Simulation summary

LaIr3GeSi (#191), under biaxial strain of -4.5% in the (0001) plane
functional: PBEsol
a-axis lattice constant: 5.351 angstrom
c-axis lattice parameter: 7.757 angstrom
mass density: 14.09 g/cm³
mean nearest-neighbour (NN) spacing: 2.556 angstrom
minimum first-shell distance around La: 3.089 angstrom
longest center-to-vertex distance in the La coordination polyhedron: 3.879 angstrom

delta3-molybdenum mononitride, ε_[0001] = -2%, uniaxial
functional: r2SCAN
a-axis lattice constant: 5.774 angstrom
c-axis lattice parameter: 5.529 angstrom
mass density: 9.150 g/cm³
mean nearest-neighbour (NN) spacing: 2.133 angstrom
minimum first-shell distance around Mo: 2.123 angstrom
longest center-to-vertex distance in the Mo coordination polyhedron: 2.204 angstrom
lab value: unstrained MoN (hexagonal): density = 9.2 g/cm³ (298 K); unstrained MoN (hexagonal, P63mc): a = 5.725, c = 5.608 Å (superstructure cell with doubled axes)

HfZr2Ni3Al3 (#38), +4.5% biaxial (001) strain at constant perpendicular cell length
functional: PBE
mean nearest-neighbour (NN) spacing: 2.634 angstrom
minimum first-shell distance around Hf: 2.801 angstrom
longest center-to-vertex distance in the Hf coordination polyhedron: 3.099 angstrom

dhcp Co (P63/mmc)
functional: PBE
magnetic moment per atom: 1.59 μ_B/atom
lab value: Co (phase not stated): saturation moment per atom = 1.72 μB (saturation moment)

Ge3Si13 (Cm), +2% uniaxial strain along [100], other dimensions held
functional: AM05
m_h* (harmonic average over directions): 0.172 m0

nickel disilicide (NiSi2) (#123)
functional: PBEsol
lowest zone-centre optic mode frequency (negative when imaginary): 179.0 cm⁻¹

silicon dioxide (SiO2) (#33)
functional: rigid-ion Morse (force field)
remark: doubtful
atomic volume: 15.1 A^3/atom
lab value: SiO2 (P3221): volume = 12.56 Å³/atom (diffraction)

NiPt (#156), under biaxial strain of -0.8% in the (11-20) plane
functional: PBE
atomic volume: 13.5 A^3/atom

Co2Ni3CuAl6 (#8), ε_[001] = -3%, uniaxial
functional: PET-OMat-S (machine-learned potential)
strain energy per atom: 7.289 meV atom⁻¹
σ_uniaxial (tensile > 0): -6.592 GPa

Cu2NiAl (#225)
functional: PBEsol
a-axis lattice constant: 5.718 angstrom
mass density: 7.558 g/cm³
mean nearest-neighbour (NN) spacing: 2.476 angstrom

table salt (NaCl)
functional: CHGNet 0.3.0+D3(BJ) (machine-learned potential)
atomic volume: 21.6 A^3/atom
lab value: volume = 22.43 Å³/atom (298 K, diffraction)

NaLiHg (#187), cell parameters taken from NaAuHg
functional: RPBE
incompressibility: 22 GPa

ordered CuCl0.2Br0.8 (#139)
functional: PBEsol+D3
calculated E_gap: 0.35 eV

NiAs-type CuSn (#194)
functional: r2SCAN
mass density: 8.116 g/cm³
mean nearest-neighbour (NN) spacing: 2.603 angstrom
a-axis lattice constant: 4.147 angstrom
c-axis lattice parameter: 5.008 angstrom
average of the 8 shortest interatomic distances from the Cu site: 2.652 angstrom
lab value: a = 4.198, c = 5.096 Å (NiAs type, 298 K)

In5Bi3 (#140), ε_[110] = +1.5%, uniaxial
functional: r2SCAN
atomic volume: 28.9 A^3/atom

HfNbIr2O8 (#12), ε_[001] = +2%, uniaxial
functional: PBE
electronic density of states near the Fermi level (within about 0.4 eV): 0.310 states/eV per atom
strain energy per atom: 1.356 meV atom⁻¹
σ_uniaxial (tensile > 0): 1.980 GPa